Simulation summary

- beta-Ga₂O₃: r²SCAN0 static k value 10.2; vs measured: static permittivity 10 (approximate)
- marcasite-type OsP₂ [No. 58]: vdW-DF-cx length of lattice vector a 5.108 Å, cell length b 5.908 Å, lattice parameter c 2.923 Å; vs measured: a = 5.084, b = 5.874, c = 2.904 Å (120 K, diffraction, on the paper's own axes)
- Si: rev-vdW-DF2 volume per atom 20.3 Å³/atom; vs measured: volume 20.02 Å³/atom (298 K, diffraction)
- LaIn3 [Pm-3m]: HSEsol length of lattice vector a 4.711 Å; vs measured: a = 4.732 Å
- orthorhombic WTe₂: vdW-DF3-opt2 magnetic moment per atom 0.00 Bohr magnetons per atom
- epsilon-TeI₄: r²SCAN+rVV10 cohesive energy 1.79 eV per atom
- CsVO₃ [No. 57]: rev-vdW-DF2 volume per atom 19.2 Å³/atom; vs measured: volume 19.11 Å³/atom (diffraction)
- InSb: r²SCAN+rVV10 stiffness matrix element C33 65.4 GPa, stiffness matrix element C44 29.7 GPa, stiffness matrix element C66 29.7 GPa; vs measured: C44 30.2 GPa (ZnS type, single crystal, adiabatic)
- MnI2 [P-3m1], on the r2SCAN+U+rVV10 structure: B3LYP (remark: it relaxed far from the starting structure) computed direct gap Eg^dir 3.56 eV; vs measured: MnI2 (P-3m1): band gap 4.4 eV (film, 1 layer, scanning tunnelling microscopy and spectroscopy)
- BaMn₂Sb₂ [No. 139]: rVV10 heat of formation -0.34 eV per atom
- Sr2CaWO6 [P21/c]: DFT (LDA) heat of formation -3.17 eV per atom
- zinc-blende ZnSe [F-43m]: B3LYP (remark: without LO-TO splitting) highest optical phonon frequency at Γ 190 1/cm; vs measured: highest zone-centre phonon 207 cm⁻¹ (zincblende, Raman scattering)
- lacunar spinel AlV₄S₈ [No. 216]: DFT-PBEsol heat of formation -1.06 eV per atom
- fluorite CdF₂: DFT-r2SCAN G (polycrystalline average) 34.7 GPa, E (polycrystalline average) 94.6 GPa, stiffness matrix element C11 192 GPa, stiffness matrix element C12 74.6 GPa, stiffness matrix element C13 74.6 GPa, stiffness matrix element C33 192 GPa; vs measured: shear modulus 33 GPa, C11 184 GPa (fluorite, single crystal, 295 K), C12 67 GPa (cubic)
- spinel CdCr₂S₄ [No. 227]: DFT-PBEsol magnetic moment per atom 0.86 Bohr magnetons per atom; vs measured: saturation moment per atom 0.86 μB (spinel)
- weissbergite (TlSbS2) [P-1]: r²SCAN0 (remark: of the electrons alone, at long wavelengths) refr. index 2.68, birefringence δ 0.544
- NaBaP₃O₉ [No. 19]: revPBE+D3 volume per atom 14.1 Å³/atom; vs measured: volume 14.02 Å³/atom (diffraction)
- BaEu₂ZnO₅ [No. 62]: HSE06+D3 volume per atom 14.0 Å³/atom; vs measured: volume 14.48 Å³/atom (diffraction)
- monoclinic MoO2 [P21/c]: optB86b-vdW magnetic moment per atom 0.00 Bohr magnetons per atom
- CrP₄ [No. 15]: OFR2 length of lattice vector a 5.181 Å, cell length b 10.706 Å, lattice parameter c 5.706 Å, lattice parameter β 110.52 degrees; vs measured: a = 5.192, b = 10.761, c = 5.77 Å (powder X-ray diffraction, on the paper's own axes)
- Ru: AM05 length of lattice vector a 2.686 Å, lattice parameter c 4.239 Å; vs measured: a = 2.704, c = 4.278 Å (powder, X-ray diffraction)
- sodium β-alumina (NaAl₁₁O₁₇): PBE0 computed band gap 7.23 eV; vs measured: band gap 6.0 eV (β-alumina)
- ferroelectric NaNO₂: vdW-DF2, Reuss's bound, as under hydrostatic pressure K0 28 GPa; vs measured: bulk modulus 21.9 GPa (single crystal, diamond-anvil single-crystal XRD)
- α-V2O5 [Pmmn]: DFT-r2SCAN length of lattice vector a 3.549 Å, cell length b 11.578 Å, lattice parameter c 4.325 Å; vs measured: a = 11.51, c = 4.37 Å (single crystal, on the paper's own axes)